scheelite-type ScLiF4 by r²SCAN → lattice constant a 4.971 Å, c lattice constant 10.05 Å; vs measured: a = 4.981, c = 10.075 Å (powder X-ray diffraction)
defect chalcopyrite Al2HgS4, Ge-for-Al substitution (Ge_Al) (site 2 of 2), 1 in 16 by r²SCAN → lattice constant a 5.580 Å, c lattice constant 10.28 Å, average distance from the dopant site to its 4 nearest neighbors 2.401 Å, relative change in volume per atom 0.405 %
Co2LaAs2 (I4/mmm) by PBEsol → lattice constant a 4.035 Å, c lattice constant 10.24 Å, ρ_calc 8.103 g/cc, nearest-neighbor distance averaged over all atoms 2.496 Å, minimum nearest-neighbour distance 2.325 Å; vs measured: a = 4.044, c = 10.52 Å (298 K, diffraction)
MgBa2F6 (P-3m1) by PBEsol → average electron effective mass 0.83 m_0
Cd2STe (R3m), neutral missing S atom (v_S) (site 3 of 4), 48-atom cell, from the pure elements by r²SCAN → defect formation enthalpy ΔH_f 2.97 eV
Zr3RhCo2Ga3, (10-10) film, about 12 Å thick (on the ordered crystal's own axes), with Ni for the outermost Co by HSE06 → work function Φ 4.03 eV
Ag2CuSc3Se6 (P-31m) by r²SCAN → ρ_calc 5.844 g/cc, nearest-neighbor distance averaged over all atoms 2.726 Å, lattice constant a 6.721 Å, c lattice constant 6.450 Å, mean bond length at the Cu site for 6-fold coordination 2.758 Å, mean bond length at the Ag site for 6-fold coordination 2.813 Å
La2AsSb, (110) film, about 9 Å thick ({100} on the underlying cubic axes), with Sc for the outermost La by PBEsol → nearest-neighbor distance averaged over all atoms 2.887 Å, separation of the outermost nuclei along the surface normal 6.294 Å, substituent–host nearest-neighbor distance in the film 2.649 Å
MoReS3Te (Pm), sheet, 1 layer by rVV10 → near-Fermi-level density of states (DOS, window half-width ≈ 0.2 eV) 0.654 states/eV per atom
WCa2O5(001) surface (C2), 5.4 Å film by BEEF-vdW → CBM depth below vacuum 2.11 eV
Ni5PdPt4(101) surface (P4/mmm), 10.6 Å film by r²SCAN (remark: doubtful: the cells may differ in a second way, such as a distortion that only some of them made, so their differences needn't come from the stated change) → work function Φ 4.79 eV
Al8Fe4U (C2/m), In-for-Al substitution (In_Al) (12-fold site), 1 in 16 by HSE06 → near-Fermi-level density of states (DOS, window half-width ≈ 0.4 eV) 0.351 states/eV per atom, electron spin polarization in an energy window around E_F -22.29 %, net spin magnetization integrated over the cell 21.12 μB, maximum site-projected spin moment 2.534 μB
NiGe (P2_13) by OFR2 → near-Fermi-level density of states (DOS, window half-width ≈ 0.4 eV) 0.477 states/eV per atom
InCdPSe(11-20) surface (R3m), 10.5 Å film by vdW-DF → calculated VBM–CBM gap 1.29 eV
Ga3AlBAs5 (Cm), (010) surface, 7.7 Å film by r²SCAN+D3(BJ) → surface energy per unit area 0.86 J/m²
WNbTa2S8 (Pmm2) by r²SCAN+D3(BJ)+SOC → near-Fermi-level density of states (DOS, window half-width ≈ 0.4 eV) 0.486 states/eV per atom
GeSi2 (P2/m), B-for-Si substitution (B_Si) (next to 4 Si), 6.25% B by r²SCAN → lattice constant a 6.669 Å, unit-cell edge length b 3.842 Å, c lattice constant 9.440 Å, average distance from the dopant site to its 4 nearest neighbors 2.099 Å, relative change in volume per atom -3.707 %
ZnRh2Ta (I4/mmm), Pt-for-Rh substitution (Pt_Rh), 1 in 16 by r²SCAN → ΔE_sub -0.09 eV
Cu2YLaO4 (P-3m1) by r²SCAN → V/N 16.7 A^3/atom
LaCoGe2Si (Fmm2) by HSE06 → near-Fermi-level density of states (DOS, window half-width ≈ 0.4 eV) 0.270 states/eV per atom
VNb4Ta2N7 (P-6m2) by SevenNet-0 (machine-learned potential) → heat of formation -0.96 eV/atom
Ni6PdFe3(100) surface (P2_1/m), 12.6 Å film by r²SCAN → surface energy per unit area 2.25 J/m²
Al2GaCu8 (P-1) by PBEsol (remark: doubtful: it relaxed to a cell whose proportions differ from the given one's by over 8%) → lowest zone-centre optic mode frequency (negative when imaginary) 104.6 cm⁻¹
Ag2Pt(10-11) surface (P-3m1), 6.9 Å film by HISS (remark: doubtful: it includes the strain energy of another functional's geometry) → surface energy per unit area 1.35 J/m²
Ga3In3P5As (P3m1) by PBEsol → calculated max. energy gap near E_F 0.578 eV, calculated gap between the highest occupied and lowest unoccupied levels 0.578 eV
TlMoOI4 (C2), two-dimensional crystal, 2 layers by rVV10 (remark: not the ground state; doubtful: the gap is so narrow that the bands may be crossed or inverted) → calculated VBM–CBM gap 0.14 eV
Pt2Ge (P31m), Ru-for-Pt substitution (Ru_Pt) (11-fold site), 1 in 18 by MACE-MPA-0 (machine-learned potential) → ΔE_sub 0.66 eV
NiBa3O4 (R-3c), As-for-Ni substitution (As_Ni), 1 in 4 by PBEsol (remark: doubtful) → calculated max. energy gap near E_F 0.872 eV
Ga3BaSi (I4mm), neutral missing Ga atom (v_Ga) (5-fold site), 45-atom cell by HSE12s → near-Fermi-level density of states (DOS, window half-width ≈ 0.4 eV) 0.241 states/eV per atom
AlWMoNb3 (Cm) by PET-OMat-S (machine-learned potential) → bulk modulus B_0 182 GPa
SnSr2Sb2(100) surface (P4/mbm), 16.4 Å film by LDA (remark: doubtful) → work function Φ 3.29 eV
Sn6PtFeSr2 (Amm2) by SevenNet-0 (machine-learned potential) → V/N 26.2 A^3/atom